Calculated properties

Q: What does PET-OMAD-S (machine-learned potential) give for Ga2Mo2HfSc (#38) (+3% [010] uniaxial strain, lateral dimensions fixed)?
A: The strain energy per atom is 9.646 meV atom⁻¹ and the uniaxial stress (tension positive) is 5.849 GPa.

Q: What does MS2 give for Nb3TaN4 (#25)?
A: The effective mass of electrons is 0.47 m0.

Q: What does revTPSS give for MoP (#187) (remark: doubtful: it includes the strain energy of another functional's geometry)?
A: The formation energy per atom is -0.70 eV per atom.

Task: estimate the MACE-MPA-0 (machine-learned potential) result for Ni4Fe3Mn (#139).
Answer: cell volume per atom 11.4 Å³/atom

Task: estimate the HSE06@PBE result for SrBaO2 (#166).
Answer: calculated band gap E_g 4.10 eV

Task: estimate the DFT-PBEsol result for MnNi2Co (#10).
Answer: density of states within about 0.2 eV of the Fermi energy 1.232 states/eV per atom, average Fermi velocity 2.523 10⁵ m/s, spin polarisation near the Fermi level -9.81 % and highest spin magnetic moment among all atomic sites 2.414 μ_B

Task: estimate the DFT (LDA) result for MoWS2Se2 (#187) ((0001) in-plane biaxial strain of -3%).
Answer: strain energy per atom 30.72 meV atom⁻¹ and avg. in-plane stress (+ = tension) -9.243 GPa

Q: What does r²SCAN+rVV10 give for TiSiO4 (#5) (remark: doubtful)?
A: The harmonic mean of the directional hole effective masses is 3.359 m0.

Q: What does PET-OMat-S (machine-learned potential) give for Ru2GeSi (#4)?
A: The cell volume per atom is 14.0 Å³/atom.

Task: estimate the DFT-r2SCAN result for CoHfSi (#216) (remark: doubtful: it includes the strain energy of another functional's geometry).
Answer: formation energy per atom -0.53 eV per atom

Task: estimate the PBE+D3(BJ) result for MoWC2O2 (#8) (uniaxially strained by -1% along [010]).
Answer: cell volume per atom 10.8 Å³/atom

Task: estimate the BLYP+D3 result for Sn3GeO8 (Cmmm).
Answer: calculated band gap E_g 0.31 eV

Task: estimate the MACE-MPA-0 (machine-learned potential) result for LiLaCdP2 (Pmmm).
Answer: cell volume per atom 20.3 Å³/atom

Task: estimate the RPBE result for 3C-SiC (#216) ((001) in-plane biaxial strain of +1%).
Answer: calculated band gap E_g 1.21 eV
In experiments on unstrained SiC (F-43m), the band gap is 2.3 eV.

Task: estimate the DFT-PBEsol result for Pt2V3Re3 (#187).
Answer: density of states within about 0.2 eV of the Fermi energy 1.184 states/eV per atom

Q: What does CHGNet 0.3.0 (machine-learned potential) give for Al4GaAs4Sb (#160) ((0001) in-plane biaxial strain of -0.8%)?
A: The cell volume per atom is 24.5 Å³/atom.

Q: What does HSE06+D3(BJ) give for GeSiO4 (P21/c) (remark: doubtful: it includes the strain energy of another functional's geometry)?
A: The ΔE relative to the Pmn21 configuration is -7.916 meV atom⁻¹.

Task: estimate the DFT-PBEsol result for CaCu5-type Co5La ((11-20) in-plane biaxial strain of +1.2%).
Answer: lattice constant a 4.952 Å, lattice constant c 3.972 Å, density 8.659 g/cm3, mean distance to the closest neighbouring atom 2.492 Å, shortest Co–neighbor distance in the first coordination shell 2.416 Å and d_max from Co to its first coordination shell 2.494 Å
As measured, unstrained Co5La (CaCu5 type, P6/mmm) has a = 5.1, c = 3.968 Å. As measured, unstrained Co5La (P6/mmm) has a density of 8.03 g/cm³ (approximate).

Q: What does DFT-PBE give for LiCoF4 (P21/c) (-1% uniaxial strain along [100]) (remark: not the ground state)?
A: The net magnetic moment μ is 0.67 μB/atom.

Task: estimate the DFT (LDA) result for HgZnSSe (#160).
Answer: formation energy per atom -0.47 eV per atom

Task: estimate the DFT-PBE result for ZnHg2Cd3Te6 (#156).
Answer: effective mass of electrons 0.03 m0

Task: estimate the EAM (force field) result for Ni2Co5Fe7 (#10).
Answer: cell volume per atom 11.4 Å³/atom

Task: estimate the DFT-HSE06 result for CuScS2 (#156).
Answer: calculated band gap E_g 1.95 eV
In the lab, CuScS2 (P3m1) shows a band gap of 2.05 eV (powder, diffuse reflection spectroscopy).

Q: What does HSE06@PBE give for Hf2BiKO6 (#38) ((001) in-plane biaxial strain of +1.5%)?
A: The calculated band gap E_g is 4.95 eV.

Task: estimate the SevenNet-0 (machine-learned potential) result for Al2BiLaO6 (#164).
Answer: single-crystal elastic constant C44 100.6 GPa

Q: What does DFT-PBE give for Bi2ZnSr2 (#72)?
A: The density is 6.369 g/cm3, the mean distance to the closest neighbouring atom is 3.030 Å, the lattice constant a is 7.083 Å, the unit cell dimension b is 13.92 Å, the lattice constant c is 6.964 Å and the mean bond length between the Sr site and its 8 nearest neighbours is 3.467 Å.

Task: estimate the DFT-PBEsol result for ZrTiO4 (Pmn21) (+1.6% biaxial strain in the (010) plane).
Answer: strain energy per atom 4.877 meV atom⁻¹ and avg. in-plane stress (+ = tension) 2.735 GPa

Q: What does DFT-PBE give for a sheet of Pb2SSe (remark: without LO-TO splitting)?
A: The highest phonon wavenumber at q = 0 (without LO–TO splitting) is 237 cm^-1.

Q: What does MACE-MPA-0 (machine-learned potential) give for Ti4C3 (#160) (uniaxially strained by +2% along [0001])?
A: The cell volume per atom is 11.9 Å³/atom.

Q: What does EAM (force field) give for WNi2Al (Fm-3m) (at 12 GPa)?
A: The lowest ω_opt(Γ) (< 0 if imaginary) is 212.0 cm^-1.

Task: estimate the PET-OMAD-S (machine-learned potential) result for In3P2As (P3m1).
Answer: single-crystal elastic constant C44 24.71 GPa, isotropic Poisson ratio (VRH) 0.297, Vickers hardness (empirical model) 4.325 GPa, polycrystalline longitudinal elastic wave velocity v_l 4.429 km s⁻¹, polycrystalline transverse sound velocity 2.379 km s⁻¹ and elastic Debye temperature θ_D 265.9 K

Task: estimate the DFT-PBE result for Pb2TeS (#166).
Answer: density 7.685 g/cm3, mean distance to the closest neighbouring atom 3.092 Å, lattice constant a 4.441 Å, lattice constant c 21.78 Å and mean bond length between the Pb site and its 6 nearest neighbours 3.145 Å